formula  space group  case  functional  remark  result  experiment
HgZnSTe  #160  -  PET-OMat-S (machine-learned potential)  -  B0 45 GPa  -
rhombohedral WS₂  -  -  optB88-vdW  -  B0 62 GPa  WS2 (P63/mmc): bulk modulus 61 GPa
rutile HfO₂  #136  (001) biaxial strain, ε = +0.8%  GGA-PBEsol  without LO-TO splitting  highest optical phonon frequency at Γ 784 cm⁻¹  unstrained HfO2 (P21/c): highest zone-centre phonon 773 cm⁻¹ (Raman scattering)
Hg2Zn2V2O9  P-3c1  -  PBE+U  -  a-axis lattice constant 5.608 Å; unit cell dimension c 14.84 Å  -
CrTiNbN3  P3m1  -3% biaxial strain in the (0001) plane  WC  -  density of states N(E) averaged over approximately EF ± 0.2 eV 0.451 states/eV per atom; near-EF spin polarization 6.34 %; highest spin magnetic moment among all atomic sites 2.061 μB  -
In3I2Br  P-6m2  -  PET-OMAD-S (machine-learned potential)  -  average volume per atom 37.4 Å^3/atom  -
SnBi₂Se₄  #119  -  PET-OMat-S (machine-learned potential)  -  average volume per atom 30.0 Å^3/atom  -
Ba2NbPbO6  P4/mmm  -  vdW-DF-C09  -  E_form -2.65 eV per atom  -